First-principles data

crystal	method	compression modulus [GPa]	expt.
epsilon-cobalt monosilicide	PET-OMat-S (machine-learned potential)	218	bulk modulus 207 GPa